BaCaAl2Bi4 (space group Imma); PET-OMAD-S (machine-learned potential); G$_{VRH}$: 14.06 GPa; Hill-averaged Young's modulus: 37.00 GPa; VRH Poisson's ratio: 0.316; longitudinal sound velocity v$_{l}$ (polycrystalline): 2.631 km s⁻¹; transverse wave speed c$_{T}$ in a polycrystalline solid: 1.365 km s⁻¹; Debye temperature derived from elastic moduli: 147.5 K
cubic tripotassium hexafluoroaluminate, (001) plane strained biaxially by -2%; PBEsol; computed band gap: 6.62 eV
Zr4Pt2NiPd (space group Pm), +1.6% biaxial strain in the (001) plane; PET-MAD-S 1.6 (machine-learned potential); cell volume per atom: 18.7 Å^3/atom
ZnV2O4 (space group I41/amd), +3% biaxial strain in the (100) plane, other dimensions held; BEEF-vdW; electronic DOS in a window of about ±0.4 eV centered on the Fermi energy: 0.642 states/eV per atom; maximum spin magnetic moment on a single atom: 1.689 μ_B; vs experiment: unstrained ZnV2O4 (I41/amd): ordered moment 0.65 μB (for V, 1.8 K, neutron powder diffraction)
ordered Ge$_{0.5}$Si$_{2}$Sn$_{0.5}$C$_{2}$ (space group I$\bar{4}$, no. 82); r2SCAN; K$_{0}$: 166 GPa
NbWZr2S8 (space group P3m1); GFN1-xTB (tight binding) (remark: doubtful: it relaxed to a cell whose proportions differ from the given one's by over 8%); electronic DOS in a window of about ±0.4 eV centered on the Fermi energy: 0.509 states/eV per atom
HfZrTaTe$_{6}$ (space group R3, no. 146); r2SCAN+D3(BJ); cell volume per atom: 29.2 Å^3/atom
MgScAlTe$_{4}$ (space group I$\bar{4}$, no. 82); PBEsol (remark: without LO-TO splitting); top zone-centre optical mode: 319 cm^-1
C$_{17}$H$_{10}$FN$_{3}$O$_{2}$ (space group P$\bar{1}$, no. 2), at 4.5 GPa; GW (G₀W₀@r2SCAN); computed lowest direct bandgap: 3.750 eV
ordered RuSi$_{0.5}$Ge$_{0.5}$ (space group Fm$\bar{3}$m, no. 225); optPBE-vdW; electronic DOS in a window of about ±0.4 eV centered on the Fermi energy: 0.230 states/eV per atom; total-energy difference E − E(ordered P$\bar{3}$m1): 13.66 meV atom⁻¹
Ca$_{2}$Ir$_{4}$ZnSi$_{3}$ (space group P$\bar{4}$m2, no. 115); HSE06; cell volume per atom: 16.8 Å^3/atom
Pt2CuZn (space group I4/mmm); LDA; electronic DOS in a window of about ±0.2 eV centered on the Fermi energy: 0.359 states/eV per atom; average v$_{F}$: 7.851 10⁵ m/s